Crystal, Symmetry, Functional, Remark, Result, expt.
chromium bromide (CrBr3), #148, PBE+D3, D3 may have made this false, lattice constant a 6.305 Å; lattice constant c 18.200 Å, "a = 6.29, c = 18.3 Å (DO5)"
thallium silver telluride (TlAgTe2), #119, optB86b-vdW, -, lattice constant a 3.502 Å; lattice constant c 18.972 Å, "a = 3.92, c = 15.22 Å (298 K)"
L12 Pd3Sn, Pm-3m, vdW-DF3-opt2, -, lattice constant a 4.005 Å, a = 3.97 Å (cubic (fcc))
terbium boride (TbB4), #127, PBE+D3, -, lattice constant a 7.063 Å; lattice constant c 3.998 Å, "a = 7.118, c = 4.029 Å (tetragonal)"
Cs2AgBiBr6 double perovskite, -, r2SCAN-L, -, lattice constant a 11.347 Å, "a = 11.27 Å (cubic double perovskite, single crystal, single-crystal X-ray diffraction)"
α-Al2O3, R-3c, DFT-r2SCAN, -, lattice constant a 4.755 Å; lattice constant c 12.987 Å, "a = 4.76, c = 12.99 Å (corundum, room temperature or extrapolated to static limit)"
triphylite (LiFePO4), -, PBE0, -, lattice constant a 10.338 Å; lattice constant b 6.002 Å; lattice constant c 4.688 Å, "a = 10.324, b = 6.004, c = 4.694 Å (olivine, powder, Pnma setting, X-ray diffraction, on the paper's own axes)"
hexagonal VB2, -, r2SCAN-L, -, lattice constant a 2.987 Å; lattice constant c 3.029 Å, "a = 3.001, c = 3.061 Å (AlB2 type)"
ZnTe, F-43m, PBE0, -, lattice constant a 6.143 Å, "a = 6.082 Å (zincblende, 298 K)"
Ir, -, SCAN, -, lattice constant a 3.813 Å, "a = 3.839 Å (fcc, synthetic)"
indium bromide (InBr3), #12, r2SCAN+D3, -, lattice constant a 6.751 Å; lattice constant b 11.684 Å; lattice constant c 6.726 Å; cell angle β 109.07 degrees, "a = 6.646, b = 11.641, c = 6.633 Å (diffraction, on the paper's own axes)"
lanthanum boride (LaB6), #221, r2SCAN0, -, lattice constant a 4.141 Å, a = 4.145 Å
ThOTe, P4/nmm, RPBE, it relaxed far from the starting structure, lattice constant a 4.053 Å; lattice constant c 11.488 Å, "a = 4.118, c = 7.549 Å (PbFCl type)"
hcp Ho, -, r2SCANh, -, lattice constant a 3.580 Å; lattice constant c 5.774 Å, "a = 3.576, c = 5.617 Å (hcp, 293 K)"
potassium tungsten oxide (K2WO4), #12, r2SCAN+D4, -, lattice constant a 12.334 Å; lattice constant b 6.055 Å; lattice constant c 7.494 Å; cell angle β 115.59 degrees, "a = 12.39, b = 6.105, c = 7.56 Å (crystal structure determination, on the paper's own axes)"
beta-K3AlF6, #87, PBE+D3, -, lattice constant a 13.383 Å; lattice constant c 8.647 Å, -